Computed values

When ordered MgHf$_{0.5}$Ti$_{0.5}$O$_{3}$ (space group R3, #146) (uniaxial strain ∥ [0001]: +1.5%) is calculated with DFT-LDA, the calculated electronic band gap is 3.60 eV. When Nb2In (space group I4/mmm) is calculated with r2SCAN meta-GGA, the calculated electronic band gap is 0.00 eV. When Fe$_{3}$RuSi$_{4}$ (space group Im-3m, #229) is calculated with WC, the calculated electronic band gap is 0.00 eV. When SrPd$_{2}$As$_{2}$ (space group I4/mmm, #139) is calculated with HSE12s, the calculated electronic band gap is 0.00 eV. In experiments on it, the band gap is 0 eV (a metal, no gap). When GeSe (space group P3m1) is calculated with r²SCAN+rVV10, the calculated electronic band gap is 0.21 eV. When GeSe (orthorhombic, Pnma) is measured, the band gap is 1.16 eV. We ran TASK on BiSb$_{3}$O$_{6}$ (space group Pc, #7) and found that its calculated electronic band gap is 3.46 eV. When cadmoselite (CdSe) (ε$_{biax}$ = +1.6% in the (11-20) plane) is calculated with TASK, the calculated electronic band gap is 1.87 eV. When unstrained CdSe (hexagonal, P63mc) is measured, the band gap is 1.7 eV. When Lu5ScBi3Te3 (space group Cm) is calculated with DFT (PBEsol), the calculated electronic band gap is 0.00 eV. We ran HSE06 hybrid DFT on C40 WSi$_{2}$ (uniaxial strain ∥ [1-100]: +1%) and found that its calculated electronic band gap is 0.43 eV. In experiments on WSi2 (hexagonal, P6222), the band gap is 0.4 eV (film, thermal gap from intrinsic region above 800 K, metastable phase, sheet resistivity vs temperature). When delafossite AgAlO2 (space group R-3m) is calculated with HSE06 hybrid DFT, the calculated electronic band gap is 2.83 eV. In experiments on AgAlO2 (R-3m), the optical gap is 3.6 eV (powder, diffuse reflectance). When TaWMo$_{2}$S$_{8}$ (space group P3m1, #156) is calculated with r²SCAN+D3(BJ), the calculated electronic band gap is 0.00 eV. We ran TM on Y$_{2}$Pt$_{3}$RhAl$_{2}$ (space group P3m1, #156) and found that its calculated electronic band gap is 0.00 eV. When Mg$_{2}$ZnO$_{3}$ (space group Cc, #9) is calculated with evGW0@r²SCAN, the calculated electronic band gap is 5.06 eV. We ran HSE06 hybrid DFT on ordered Mg$_{0.2}$Zn$_{0.8}$Se$_{0.4}$Te$_{0.6}$ (space group I-4m2, #119) (uniaxial strain ∥ [001]: +2.4%) and found that its calculated electronic band gap is 2.00 eV. We ran HSE06 hybrid DFT on RbNa$_{2}$TaSe$_{4}$ (space group I-42m, #121) (4 GPa) and found that its calculated electronic band gap is 2.84 eV. We ran rev-vdW-DF2 on NbRu3Si2 (space group P4/mmm) and found that its calculated electronic band gap is 0.00 eV. When ordered Zn$_{0.2}$Cd$_{0.8}$S$_{0.4}$Se$_{0.6}$ (space group Imm2, #44) is calculated with TASK, the calculated electronic band gap is 2.23 eV. When Hf$_{3}$SiC (space group Cmcm, #63) is calculated with HSE06 hybrid DFT, the calculated electronic band gap is 0.00 eV. We ran r²SCAN0 on Sr$_{3}$SeO$_{6}$ (space group R-3, #148) and found that its calculated electronic band gap is 5.87 eV. When TiIrAgCu (space group F-43m) is calculated with HSE12s, the calculated electronic band gap is 0.00 eV. We ran MS-PBEl on Au$_{2}$CuAl (space group P4/mmm, #123) and found that its calculated electronic band gap is 0.00 eV. We ran DFT (PBEsol) on MgCdPd$_{3}$Si (space group R3m, #160) (uniaxial strain ∥ [1-100]: -0.8%) and found that its calculated electronic band gap is 0.00 eV. When RuCoPbO6 (space group P312) is calculated with PBEsol+DMFT, the calculated electronic band gap is 0.00 eV. When γ-InSe is calculated with GW (G₀W₀@HSE06), the calculated electronic band gap is 1.60 eV. In experiments on it, the band gap is 1.32 eV (rhombohedral, indirect). We ran DD-r²SCANH+SOC on InGaP2 (space group Cmmm) and found that its calculated electronic band gap is 1.90 eV. Experiment gives InGaP2 (alloy, F-43m) a band gap of 1.9 eV (295 K). We ran PBEsol+DMFT on Ti2Si (space group I4/mcm) and found that its calculated electronic band gap is 0.00 eV. We ran M11 on Fr$_{3}$At$_{2}$IBr$_{3}$Cl$_{3}$ (space group Cm, #8) and found that its calculated electronic band gap is 7.65 eV. When ordered CdS$_{0.2}$Se$_{0.4}$Te$_{0.4}$ (space group I4mm, #107) is calculated with vdW-DF-C09, the calculated electronic band gap is 0.00 eV. When TiIrGa$_{5}$ (space group P4/mmm, #123) is calculated with HSE06 hybrid DFT, the calculated electronic band gap is 0.00 eV. When Mg$_{2}$Cd$_{4}$Se$_{5}$Te (space group P3m1, #156) is calculated with evGW0@r²SCAN, the calculated electronic band gap is 1.52 eV. We ran r²SCAN+SOC on ordered W$_{0.5}$Mo$_{0.5}$Ge$_{0.5}$Si$_{1.5}$ (space group Cm, #8) and found that its calculated electronic band gap is 0.00 eV. When PbB$_{2}$SnO$_{6}$ (space group R-3, #148) is calculated with optPBE-vdW, the calculated electronic band gap is 3.14 eV.